{"formula": "rutile-type ZnF2", "xc": "DFT (PBEsol)", "lattice parameter a [Å]": 4.721, "c lattice constant [Å]": 3.138, "D_calc [g/cm^3]": 4.908, "average nearest-neighbor distance [Å]": 2.028, "shortest F–neighbor distance in the first coordination shell [Å]": 2.028, "longest F–neighbour distance in the first coordination sphere [Å]": 2.044, "measured": "a = 4.72, c = 3.14 Å (rutile), density 4.95 g/cm³ (298 K)"}
{"formula": "Mn2PbSn2O8", "sg": "C2", "xc": "PBE+U", "lattice parameter a [Å]": 9.417, "b lattice parameter [Å]": 6.465, "c lattice constant [Å]": 7.556, "conventional unit cell angle β [degrees]": 114.5}
{"formula": "IrCoSi2 (iridium cobalt silicide)", "sg": "P2_1, No. 4", "case": "[001] axis strained uniaxially by +1.2%", "xc": "DFT (PBEsol)", "lattice parameter a [Å]": 4.541, "b lattice parameter [Å]": 4.575, "c lattice constant [Å]": 4.634, "D_calc [g/cm^3]": 10.60, "average nearest-neighbor distance [Å]": 2.360, "shortest Ir–neighbor distance in the first coordination shell [Å]": 2.388}
{"formula": "AgSb2Au", "sg": "Cmmm, No. 65", "case": "under 1.5 GPa", "xc": "DFT-LDA", "lattice parameter a [Å]": 3.063, "b lattice parameter [Å]": 5.590, "c lattice constant [Å]": 9.885, "D_calc [g/cm^3]": 10.76, "average nearest-neighbor distance [Å]": 2.900, "shortest Au–neighbor distance in the first coordination shell [Å]": 2.893}
{"formula": "SnWO5", "sg": "Cm", "case": "-0.75% biaxial strain in the (001) plane", "xc": "r2SCAN meta-GGA", "lattice parameter a [Å]": 12.43, "b lattice parameter [Å]": 7.106}
{"formula": "V2Fe21B6 (vanadium iron boride)", "sg": "Fm-3m, No. 225", "xc": "DFT (PBE)", "lattice parameter a [Å]": 10.56}
{"formula": "SrPbNb2O6", "sg": "P4/mmm", "case": "+2% uniaxial strain along [001]", "xc": "DFT (PBE)", "lattice parameter a [Å]": 4.047, "c lattice constant [Å]": 8.330, "D_calc [g/cm^3]": 7.019, "average nearest-neighbor distance [Å]": 2.203, "shortest O–neighbor distance in the first coordination shell [Å]": 2.024, "longest O–neighbour distance in the first coordination sphere [Å]": 2.117}
{"formula": "CsAgO (cesium silver oxide)", "sg": "I4/mmm, No. 139", "xc": "DFT (PBEsol)", "lattice parameter a [Å]": 10.13, "c lattice constant [Å]": 6.146, "D_calc [g/cm^3]": 5.407, "average nearest-neighbor distance [Å]": 2.338, "measured": "a = 10.243, c = 6.168 Å; CsAgO (KAgO type, I-4): density 5.1 g/cm³ (directly measured density)"}
{"formula": "Mg2Ni3Ga intermetallic", "sg": "R-3m, No. 166", "case": "[1-100] axis strained uniaxially by +4.5%", "xc": "DFT (PBEsol)", "lattice parameter a [Å]": 5.114, "c lattice constant [Å]": 11.26, "D_calc [g/cm^3]": 5.915, "average nearest-neighbor distance [Å]": 2.500, "shortest Ni–neighbor distance in the first coordination shell [Å]": 2.372, "longest Ni–neighbour distance in the first coordination sphere [Å]": 2.940}
{"formula": "Hf3Ge3N8", "sg": "R3, No. 146", "xc": "DFT (PBE)", "lattice parameter a [Å]": 10.13, "c lattice constant [Å]": 6.477, "D_calc [g/cm^3]": 7.486, "average nearest-neighbor distance [Å]": 1.911}
{"formula": "Mn3FePd3Ni intermetallic", "sg": "Imm2, No. 44", "xc": "DFT (PBEsol)", "remark": "not the ground state", "lattice parameter a [Å]": 3.925, "b lattice parameter [Å]": 3.926, "c lattice constant [Å]": 13.97, "D_calc [g/cm^3]": 9.233, "average nearest-neighbor distance [Å]": 2.598, "shortest Mn–neighbor distance in the first coordination shell [Å]": 2.574}
{"formula": "Ba2RuNbO6", "sg": "P4/mmm", "case": "+1% biaxial strain in the (001) plane", "xc": "DFT (PBE)", "lattice parameter a [Å]": 4.143, "c lattice constant [Å]": 8.058, "D_calc [g/cm^3]": 6.779, "average nearest-neighbor distance [Å]": 2.184, "shortest O–neighbor distance in the first coordination shell [Å]": 1.959, "longest O–neighbour distance in the first coordination sphere [Å]": 2.071}